How well do first-principles methods describe C8H12CuN18O6 (P-1)?

Volume: calculated: r²SCAN+rVV10 9.51 Å³/atom | experiment: 9.85 Å³/atom (100 K, diffraction)